Calculated properties

Compound & Symmetry & Case & Method & Result & experimental value \\
\hline
layered LiCrO2 & No. 166 & - & r2SCAN & net magnetization 0.0 μ_B/atom & - \\
monoclinic Rb2CrTiCl6 & No. 12 & - & r2SCAN+U+rVV10 & crystallographic density Dx 3.08 g/cc & - \\
trigonal Mg2VNi3Sb3 & No. 156 & - & PBE & mean atomic volume 18 Å³ per atom & - \\
rorisite (CaClF) & - & - & r2SCAN & mean atomic volume 17 Å³ per atom & volume 17.23 Å³/atom (diffraction) \\
tetragonal YFe2Ni2 & No. 139 & - & PBE & calculated electronic band gap 0.0 eV & - \\
orthorhombic VP2O7 & No. 24 & - & r2SCAN+U & calculated electronic band gap 2.6 eV & - \\
rhombohedral ordered Mg0.8Zn0.2O & No. 166 & - & r2SCANh & calculated smallest direct gap 5.23 eV; crystallographic density Dx 4.33 g/cc; signed distance to the hull of all other phases (positive above) 20 meV per atom & - \\
monoclinic RhPtBi3Sb & No. 12 & spin polarization neglected & r2SCAN & K0 39 GPa & - \\